Calculated properties

AuTlI4 in P2_1/c, biaxially strained by +0.5% in the (001) plane by rev-vdW-DF2 => volume 39.9 Å³ per atom
Ge4Si in Imma, -2.25% biaxial strain in the (010) plane by Tersoff (force field) => volume 21.3 Å³ per atom
2H-BaMnO3 in P63/mmc, spins alternating (0001) planes by DFT-PBE => volume 14.0 Å³ per atom [experimental value: BaMnO3 (P63/mmc): volume = 13.54 Å³/atom (diffraction)]
SnFeGe in Ima2, AFM, alternating (110) planes by DFT-PBE => volume 16.9 Å³ per atom
Pd2Se3S in P2_1, [010] axis strained uniaxially by -1% by rev-vdW-DF2 => volume 20.9 Å³ per atom
Ca2VN3 in C2/c, biaxially strained by +1.5% in the (001) plane by DFT-PBEsol => volume 14.0 Å³ per atom [experimental value: unstrained Ca2VN3 (C2/c): volume = 14.09 Å³/atom (293 K, diffraction)]
Ba2OCl2 in Cmmm by RPBE => volume 30.1 Å³ per atom
Na2F in P-3m1 by PBE+SOC => volume 20.0 Å³ per atom
Ga4PAsSb2 in P1, ordered, space group P1, 58% unlike pairs by DFT (LDA) => volume 24.2 Å³ per atom
kesterite-type copper zinc tin sulphide by revPBE+D3(BJ) => volume 19.7 Å³ per atom [experimental value: volume = 20.02 Å³/atom (293 K, diffraction)]
wurtzite BAs in P63mc by revTPSS => volume 13.7 Å³ per atom [experimental value: BAs (F-43m): volume = 13.63 Å³/atom (diffraction)]
In3Ga2N5 in Cm, [010] axis strained uniaxially by -0.75% by GFN1-xTB (tight binding) => volume 15.3 Å³ per atom